{"compound": "monoclinic FeNi", "space_group": "C2/m, #12", "method": "PBEsol", "shortest center-to-vertex distance in the Fe coordination polyhedron [Å]": 2.425, "distance from iron to the furthest atom in its first coordination sphere [Å]": 2.534}
{"compound": "hexagonal W3NbS8", "space_group": "P-6m2, #187", "method": "GFN1-xTB (tight binding)", "DOS within ~0.4 eV of E_F [states/eV per atom]": 0.263, "Hill-averaged shear modulus G_H [GPa]": 27.70, "Young's modulus (Voigt–Reuss–Hill average) [GPa]": 72.06, "second-order elastic constant C11 [GPa]": 179.9, "second-order elastic constant C12 [GPa]": 41.00, "second-order elastic constant C13 [GPa]": 14.64}
{"compound": "Li2LuInI6", "space_group": "Fm-3m", "method": "PET-OMat-S (machine-learned potential)", "ΔE_f [eV per atom]": -0.9}
{"compound": "monoclinic MoNbSe4", "space_group": "Cm, #8", "system": "under uniaxial strain of +1.5% in the [100] direction", "method": "LDA", "DOS within ~0.2 eV of E_F [states/eV per atom]": 0.605}
{"compound": "hexagonal MoTaSe4", "space_group": "P-6m2, #187", "system": "under uniaxial strain of +1% in the [11-20] direction", "method": "PBE+D3(BJ)", "cell volume per atom [A^3/atom]": 21}
{"compound": "PbZrO3", "space_group": "Amm2", "system": "-1.6% biaxial strain in the (010) plane", "method": "PBEsol", "cell volume per atom [A^3/atom]": 14, "measured": "unstrained PbZrO3 (Amm2): volume 14.36 Å³/atom (diffraction)"}
{"compound": "tetragonal Pd2BaP2", "space_group": "P4/mmm, #123", "system": "at 0.5 gigapascals", "method": "PBE", "lowest q = 0 optical phonon frequency ν_opt (minus sign if imaginary) [cm^-1]": 81.43}
{"compound": "GaAlN2", "space_group": "P3m1", "system": "-3% biaxial strain in the (0001) plane, other dimensions held", "method": "HSE06@PBE", "calculated electronic band gap [eV]": 4.2}
{"compound": "orthorhombic Sn8AuSb", "space_group": "C222, #21", "method": "r2SCAN", "cell volume per atom [A^3/atom]": 28}
{"compound": "orthorhombic Se (elemental selenium)", "space_group": "Pmma, #51", "method": "PBEsol", "DOS within ~0.4 eV of E_F [states/eV per atom]": 0.497}
{"compound": "orthorhombic CoLa2O4", "space_group": "Cmmm, #65", "method": "PBEsol", "remark": "not the ground state", "density [g/cm3]": 7.428, "mean nearest-neighbor separation [Å]": 2.122, "a-axis lattice constant [Å]": 5.313, "b-axis lattice constant [Å]": 12.70, "lattice parameter c [Å]": 5.312, "average of the 4 shortest interatomic distances from the Co site [Å]": 1.878}
{"compound": "tetragonal NbZrSrBaO6", "space_group": "P4mm, #99", "system": "ε_biax = -2.4% in the (100) plane", "method": "PBE", "lattice parameter c [Å]": 8.113, "density [g/cm3]": 6.064, "mean nearest-neighbor separation [Å]": 2.191, "shortest center-to-vertex distance in the Sr coordination polyhedron [Å]": 2.817, "distance from strontium to the furthest atom in its first coordination sphere [Å]": 2.921, "out-of-plane strain normal to (100) [%]": 1.496}
{"compound": "LaYO3", "space_group": "P-3m1", "system": "+3.6% biaxial strain in the (0001) plane", "method": "HSE06@PBE", "calculated smallest direct gap [eV]": 5.431}
{"compound": "monoclinic Si2GeN4", "space_group": "P21/m, #11", "system": "under uniaxial strain of -1% in the [100] direction", "method": "LDA", "remark": "doubtful", "electron band mass [mₑ]": 0.50}
{"compound": "monoclinic In2GeSiO7", "space_group": "Cm, #8", "system": "uniaxial ε_[100] = +1.5%, ε_⊥ = 0", "method": "SevenNet-l3i5+D3(BJ) (machine-learned potential)", "ΔE vs. the undeformed cell [meV/atom]": 1.617, "uniaxial stress (tension positive) [GPa]": 2.758}
{"compound": "orthorhombic PtIrMoW", "space_group": "Pmm2, #25", "system": "under uniaxial strain of -2% in the [001] direction", "method": "r2SCAN", "DOS within ~0.2 eV of E_F [states/eV per atom]": 0.475, "average electron speed at the Fermi level [10⁵ m/s]": 5.637, "uniaxial stress (tension positive) [GPa]": -10.72}
{"compound": "hexagonal InAg2", "space_group": "P63/mmc, #194", "method": "r2SCAN", "calculated electronic band gap [eV]": 0.0}
{"compound": "SnCuO2", "system": "nanosheet, +1.6% equibiaxial in-plane strain", "method": "PBEsol", "DOS within ~0.2 eV of E_F [states/eV per atom]": 0.337, "ΔE vs. the undeformed cell [meV/atom]": 5.926, "mean in-plane 2D stress (positive = tensile) [N/m]": 1.756}
{"compound": "Ga8Se5S3", "space_group": "Cm", "method": "HSE06@PBE", "calculated smallest direct gap [eV]": 1.993}
{"compound": "orthorhombic Pd3Rb2S4", "space_group": "Fmmm, #69", "method": "HSEsol", "calculated electronic band gap [eV]": 2.2}
{"compound": "Sn2Si3", "space_group": "Cm", "system": "+1% biaxial strain in the (001) plane", "method": "PBE0@PBE", "calculated smallest direct gap [eV]": 1.403}
{"compound": "tetragonal TiCoY2O6", "space_group": "P4/mmm, #123", "method": "PBEsol", "net magnetic moment μ [μB per atom]": 0.1}
{"compound": "monoclinic Ni3PdGe4", "space_group": "Pm, #6", "method": "optB86b-vdW", "DOS within ~0.2 eV of E_F [states/eV per atom]": 0.287}
{"compound": "trigonal Si2CGe", "space_group": "P3m1, #156", "method": "r2SCAN", "DOS within ~0.2 eV of E_F [states/eV per atom]": 0.180, "average electron speed at the Fermi level [10⁵ m/s]": 4.721}
{"compound": "cubic CsAlO2 (caesium aluminate)", "space_group": "Fd-3m, #227", "system": "ε_biax = +1% in the (001) plane", "method": "HSE06@PBE", "calculated electronic band gap [eV]": 6.1}
{"compound": "tetragonal TiHfPb2O6", "space_group": "P4mm, #99", "method": "PBE", "directionally averaged hole effective mass (harmonic mean) [mₑ]": 0.520}
{"compound": "TiTaC2", "space_group": "P4/mmm", "method": "PW91", "DOS within ~0.2 eV of E_F [states/eV per atom]": 0.303, "average electron speed at the Fermi level [10⁵ m/s]": 6.686}
{"compound": "orthorhombic PdPtGeSi", "space_group": "Pmc21, #26", "system": "under uniaxial strain of +0.8% in the [001] direction", "method": "MACE-MPA-0 (machine-learned potential)", "cell volume per atom [A^3/atom]": 16}
{"compound": "monoclinic NbHfO4", "space_group": "P21/c, #14", "method": "SevenNet-l3i5 (machine-learned potential)", "cell volume per atom [A^3/atom]": 13}
{"compound": "orthorhombic ZnSrH2F2", "space_group": "Cmmm, #65", "method": "PBE+D2", "remark": "doubtful: it includes the strain energy of another functional's geometry", "ΔE_f [eV per atom]": -1.5}
{"compound": "rhombohedral ZrHfCN", "space_group": "R3m, #160", "method": "PET-OMat-S (machine-learned potential)", "ΔE_f [eV per atom]": -1.4}
{"compound": "cubic CdAl2Se4 (cadmium aluminum selenide)", "space_group": "Fd-3m, #227", "method": "PBE", "lowest q = 0 optical phonon frequency ν_opt (minus sign if imaginary) [cm^-1]": 71.50, "birefringence (n_e − n_o)": 0.000}